Computed values

Crystal; Space group; System; Functional; Remark; Result; observed
Hf₄SnS₇Se₃; P3m1; +1.6% uniaxial deformation along [112̄0]; HSE06+D3; -; "lattice constant a 3.669 Å; lattice constant c 30.59 Å; density 5.968 g/cm³; mean distance to the nearest neighbour 2.560 Å; shortest distance from Se to its first shell of neighbours 2.649 Å; longest distance from Se to its first shell of neighbours 2.667 Å"; -
TmAgSe₂; P4̄2₁m; -; GGA-PBEsol; -; "lattice constant a 6.674 Å; lattice constant c 4.178 Å; density 7.758 g/cm³; mean distance to the nearest neighbour 2.699 Å"; TmAgSe2 (orthorhombic, AgErSe2 type, P212121): density = 7.35 g/cm³ (X-ray density)
GaSF; Amm2; -; HSE06+D3; -; "lattice constant a 3.578 Å; lattice constant b 5.973 Å; lattice constant c 5.793 Å; density 3.240 g/cm³; mean distance to the nearest neighbour 1.898 Å"; -
Mg₂CdSe₂Te; Cmc2₁; -; HSE; -; "lattice constant a 13.13 Å; lattice constant b 7.535 Å; lattice constant c 7.090 Å; density 4.227 g/cm³; mean distance to the nearest neighbour 2.629 Å"; -
CsBrCl₂; P6₃/mmc; -; HSE; -; "lattice constant a 5.707 Å; lattice constant c 14.72 Å; density 2.269 g/cm³; mean distance to the nearest neighbour 2.675 Å; shortest distance from Br to its first shell of neighbours 2.386 Å; longest distance from Br to its first shell of neighbours 2.386 Å"; -
K₂CdSiTe₄; Fmm2; -; HSE; -; "lattice constant a 12.24 Å; lattice constant b 12.32 Å; lattice constant c 21.52 Å; density 4.479 g/cm³; mean distance to the nearest neighbour 2.855 Å; shortest distance from K to its first shell of neighbours 3.557 Å"; -
Co₃PtCu; R3m; pressure: 7.5 GPa; r²SCAN; -; "lattice constant a 2.569 Å; lattice constant c 30.91 Å; density 12.27 g/cm³; mean distance to the nearest neighbour 2.470 Å; shortest distance from Cu to its first shell of neighbours 2.502 Å; longest distance from Cu to its first shell of neighbours 2.569 Å"; -
Ge₂Sn₂TeSSe₂; Cm; pressure: 0.5 GPa; r2SCAN+rVV10; doubtful: two programs disagree under rev-vdW-DF2; lattice constant a 14.31 Å; -
RuCo₂Ni₂Si₁₀; R3m; -2.4% (0001) biaxial strain; r²SCAN; -; "lattice constant a 3.684 Å; lattice constant c 48.65 Å; density 5.377 g/cm³; mean distance to the nearest neighbour 2.277 Å; shortest distance from Ni to its first shell of neighbours 2.267 Å; longest distance from Ni to its first shell of neighbours 2.401 Å"; -
orthorhombic MgSiN2; Pna21; at 6 GPa; HSE; -; "lattice constant a 5.208 Å; lattice constant b 6.393 Å; lattice constant c 4.922 Å; density 3.259 g/cm³; mean distance to the nearest neighbour 1.805 Å; shortest distance from Mg to its first shell of neighbours 2.043 Å"; "MgSiN2 (Pna21): a = 5.272, b = 6.473, c = 4.986 Å (300 K, time-of-flight neutron powder diffraction, on the paper's own axes); MgSiN2 (Pna21) at ambient pressure: density = 3.12 g/cm³ (X-ray density, X-ray powder diffraction)"
Mn₂₃B₆; Fm3̄m; pressure: 1.5 GPa; GGA-PBEsol; doubtful; "lattice constant a 10.33 Å; density 8.014 g/cm³; mean distance to the nearest neighbour 2.101 Å; mean distance from the B site to its 8 nearest neighbours 2.070 Å"; -
Ta4C3P; R-3m; -; r²SCAN; -; "lattice constant a 3.199 Å; lattice constant c 33.40 Å; density 13.30 g/cm³; mean distance to the nearest neighbour 2.257 Å"; -